compound	space group	system	measured	functional	remark	result
orthorhombic Co3Pd	No. 59	-	-	EAM (force field)	-	volume 12.2 Å³/atom
tetragonal Ca2Au2STeF2	No. 99	-	-	r2SCAN+rVV10	-	calculated band gap 0.37 eV
cubic Ba2UCrO6	No. 225	-	-	PBEsol	-	bulk modulus 156 GPa
tetragonal SnCd4S2Te3	No. 107	lattice fixed to that of SnGe4S2Te3	-	r²SCAN	-	density of states within about 0.2 eV of the Fermi level 0.186 states/eV per atom
rhombohedral Lu6MoO12	No. 148	lattice fixed to that of Sc6MoO12	-	r²SCAN	-	bulk modulus 266 GPa
monoclinic Ni2Cu4In7Sn	No. 6	-	-	PBEsol	-	volume 18.9 Å³/atom
orthorhombic BaSr3O8	No. 25	-	-	HSE06	-	reflectance at 589 nm 6.030 %; refractive index at 589 nm 1.651; extinction coefficient at 589 nm 0.000; refractive index at 193 nm 1.805; extinction coefficient at 193 nm 0.164
RbAg2AuS2	C2/c	-	-	HSE06	-	volume 30.9 Å³/atom
tetragonal Mn3Co4Ga	No. 123	-	-	PBEsol	-	volume 11.1 Å³/atom
monoclinic Hf3TaSiGe	No. 5	-	-	PBEsol	-	volume 17.8 Å³/atom
orthorhombic WMoRu5Ir	No. 38	-	-	r²SCAN	-	lattice constant a 4.340 Å; lattice constant b 5.474 Å; lattice constant c 9.472 Å; density 14.43 g/cm³; mean distance to the nearest neighbour 2.677 Å
cubic CoNi5O8	No. 216	+2% biaxial strain parallel to (111)	-	PBEsol	doubtful	density of states within about 0.4 eV of the Fermi level 0.485 states/eV per atom; spin polarisation near the Fermi level -77.02 %; largest spin moment on one atom 2.269 μB; energy relative to the unstrained cell 6.741 meV/atom; mean in-plane stress, positive in tension 5.988 GPa
α-cristobalite GeO2	P41212	-	GeO2 (P42/mnm): volume 9.26 Å³/atom (diffraction)	optB86b-vdW	-	volume 14.2 Å³/atom
hexagonal Pd3Co	No. 194	-0.75% biaxial strain parallel to (0001)	unstrained Pd3Co (alloy, Fm-3m): saturation moment per atom 0.85 μB (magnetic induction)	r²SCAN	-	net magnetic moment 0.79 μB/atom
rhombohedral silver	No. 166	-	-	HSE06	-	density of states within about 0.2 eV of the Fermi level 0.239 states/eV per atom; mean Fermi velocity 15.54 10⁵ m/s
tetragonal Ba2Sc2O5	No. 123	6 GPa	-	PBEsol	-	mean electron effective mass 0.68 m_e
hexagonal Pd2Se	No. 194	-	Pd2Se (phase not stated): band gap 0 eV (a metal, no gap)	N12-SX	-	calculated band gap 0.00 eV
MgTe	P42/mnm	+1% uniaxial strain along [100]	-	HSE06+BSE	-	median energy of the optical transitions 4.385 eV
monoclinic C10H8Br2Fe	No. 4	1 GPa	-	HSE12s	-	calculated smallest direct gap 5.526 eV
tetragonal LaYTi2O6	No. 123	-	-	HSE06	-	calculated band gap 0.00 eV
orthorhombic Mn5Co	No. 47	-	-	SevenNet-l3i5 (machine-learned potential)	-	formation energy 0.09 eV/atom
orthorhombic HfTa2VO8	No. 21	3 GPa	-	r²SCAN	-	lattice constant a 5.578 Å; lattice constant b 9.882 Å; lattice constant c 5.583 Å; density 7.763 g/cm³; mean distance to the nearest neighbour 1.992 Å; shortest distance from O to its first shell of neighbours 1.965 Å
orthorhombic Ba2GaSe	No. 63	strained +4.5% in shear between [100] and [001]	-	r²SCAN	-	mean distance to the nearest neighbour 3.112 Å; shortest distance from Ba to its first shell of neighbours 3.225 Å; longest distance from Ba to its first shell of neighbours 3.579 Å
monoclinic NaP3O8	No. 12	-1% [001] uniaxial strain	-	HSE06	-	longest distance from P to its first shell of neighbours 1.696 Å